Compound	Space group	Case	lab value	Theory	Remark	Result
iron tetranitride (FeN4)	P-1	-	-	MVS	-	net magnetization 0.0 μ_B/atom
MgZn2S2Se(100) surface	Imm2	5.8 Å thick layer	-	r²SCAN+D3(BJ)	-	calculated direct gap E_g,dir 2.811 eV
MoSi2-type Ti2Pd	-	La_Ti, substitution level 1/18	-	WC	-	N(E) within ~0.4 eV of E_F 0.864 states/eV per atom
2H-silver aluminate	-	Pb_Ag, substitution level 1/8	-	hybrid DFT (HSE06)	-	calculated energy of the lowest unoccupied state relative to the highest occupied state 0.000 eV
SrVO3	P21/m	-	SrVO3 (Pm-3m): volume 11.33 Å³/atom (diffraction)	hybrid DFT (HSE06)	-	volume 15 Å³/atom
ScIn2S4	Imma	V_In× (4-fold site), calculated in a cell of 28 atoms	-	DFT-PBEsol	-	N(E) within ~0.4 eV of E_F 0.195 states/eV per atom
SnZnS2	Cm	-	-	r²SCAN+D3(BJ)-ATM+SOC	-	calculated E_g 1.7 eV
HfZr2TaS8	C2/m	Bi_S (site 3 of 4), substitution level 1/16	-	SG4	doubtful: it includes the strain energy of another functional's geometry	energy of substitution 2.7 eV
TiSnS3Se	-	V_Se× (next to 2 Sn and 1 Ti) in a sheet, calculated in a cell of 36 atoms	-	HSE12s	doubtful	ionization potential (IP) 6.5 eV
gadolinium pyrosilicate (Gd2Si2O7)	P21/c	V_O× (site 3 of 4), 44 atoms per supercell, pure elements as reference	-	DFT (r2SCAN)	-	E_form 6.4 eV
LaYO2(10-10) surface	R-3m	11.0 Å thick layer	-	DFT-PBEsol	-	work function Φ 2.7 eV
zinc orthotitanate (Zn2TiO4)	Fd-3m	Cd_Zn, substitution level 1/8	-	DFT (r2SCAN)	-	a 8.508 Å; ⟨d⟩ from the doped site to its 6 NNs 2.241 Å; atomic volume change ΔΩ/Ω_0 2.585 %